Formula  Symmetry  System  Functional  Calculated min. direct gap [eV]  experimental value
AgCl  -  slab model of the (001) surface, ca. 11 Å thick  HSE06@PBE  3.767  -
InGa4P5  Cm  (010) surface, 7.8 Å film  HSE06@PBE  2.194  -
trigonal CdHgSSe  P3m1, no. 156  (11-20) surface plane, 6.5 Å thick  DFT-PBE  1.477  -
orthorhombic ordered Sn0.5Si0.5O2  Cmmm, no. 65  (010) surface plane, 13.0 Å thick  HSE06@PBE  3.165  -
SnGeN2  Ima2  (010) surface, 3.8 Å film  optB88-vdW  1.002  -
SnO2  P3221  (0001) surface, 10.4 Å film  DFT-HSE06  3.390  bulk SnO2 (tetragonal, P42/mnm): band gap 3.54 eV (300 K)
scotlandite (PbSO3)  -  -  HSE06@PBE  4.421  -
Ag2CO3  P21/m  (001) surface, 14.8 Å film  HSE06@PBE  2.233  -
orthorhombic Ag2Se  Cmcm, no. 63  (100) surface plane, 9.0 Å thick  HSE06@PBE  1.374  bulk Ag2Se (P212121): band gap 0.2 eV (polycrystal)
4H-SiC  -  (10-10) surface plane, H-passivated thin film, t = 8.0 Å  PBE0@PBE  4.424  bulk SiC (3C, F-43m): smallest direct gap 5.8 eV (X5v-X1c critical point transition, assigned with band calculation, reflectivity)
vacancy-ordered double perovskite Cs2SnCl6  -  (111) surface plane, 6.2 Å thick  DFT-PBE  2.897  bulk Cs2SnCl6 (Fm-3m): optical gap 4.39 eV (powder, UV-vis absorption edge)
monoclinic SnGeSiN4  P21/m, no. 11  (010) surface plane, 7.8 Å thick  HSE06+D3(BJ)  1.187  -
antifluorite Li2S  Fm-3m  (110) surface, 10.1 Å film  WC  3.588  -
α-quartz SiO2  P3121, no. 152  (0001) surface plane, 7.3 Å thick  HSEsol  5.252  bulk SiO2 (P42/mnm): optical gap 8.75 eV (single crystal, 290 K, optical absorption threshold)
wurtzite GaAs  P63mc, no. 186  (10-10) surface plane, 14.1 Å thick  HSE06@PBE  1.243  bulk GaAs (zincblende, F-43m): band gap 1.42 eV (297 K, earlier measurement quoted from literature)
diamond cubic Si  -  (111) surface plane, H-passivated thin film, t = 6.3 Å  HSEsol  2.765  bulk Si (Fd-3m): smallest direct gap 3.4 eV (298 K, at Γ)
tetragonal ordered AlP0.4As0.6  I-4m2, no. 119  (100) surface plane, 4.0 Å thick  DFT-HSE06  2.926  -
Cd3Zn2S3Se2  R3m  (11-20) surface, 6.1 Å film  DFT (LDA)  1.951  -
monoclinic ordered MoS1.5Se0.5  P21/m, no. 11  isolated sheet, 2 ML  HSE06@PBE  1.991  -
orthorhombic Li4C2PN3  Amm2, no. 38  -  HSE06@PBE  2.966  -
trigonal InAl2P3  P3m1, no. 156  (11-20) surface plane, 8.0 Å thick  PBEsol+D3(BJ)  1.545  -
β-GaS  P63/mmc  sheet, 3 layers  HSE06@PBE  2.860  bulk GaS (P63/mmc): smallest direct gap 2.92 eV (modulated reflectance at room temperature)
orthorhombic Ga2AlP3  Imm2, no. 44  -  HSE06@PBE  2.725  -
trigonal ordered Mg0.5Zn0.5O  P3m1, no. 156  -  BLYP  1.997  Mg0.5Zn0.5O (alloy, P63mc): band gap 4.5 eV (film)
BaAg2SnS4  I222  (010) surface, 10.7 Å film  DFT-r2SCAN  1.607  -
skippenite (Bi2Se2Te)  R-3m  sheet, 2 layers  r2SCAN+D4  1.097  bulk Bi2Se2Te (alloy, R-3m): band gap 0.25 eV (ARPES at 10-80 K)
trigonal GaAlNP  P3m1, no. 156  -  DFT-HSE06  0.266  -
fergusonite YNbO4  -  (110) surface plane, 9.6 Å thick  HSE06@PBE  5.570  bulk YNbO4 (C2/c): band gap 4.1 eV
hexagonal BaCuP  P63/mmc, no. 194  (11-20) surface plane, 6.1 Å thick  DFT (LDA)  0.397  -
trigonal InGaSSe  P3m1, no. 156  isolated sheet, 1 monolayer  DFT (LDA)  1.200  -
tetragonal MgTa2O6  P42/mnm, no. 136  (001) surface plane, 13.8 Å thick  PBE0@PBE  5.413  bulk MgTa2O6 (P42/mnm): band gap 4.28 eV (absorption edge in optical transmission)
monoclinic WMo2S6  Cm, no. 8  -  HSE06@PBE  1.800  -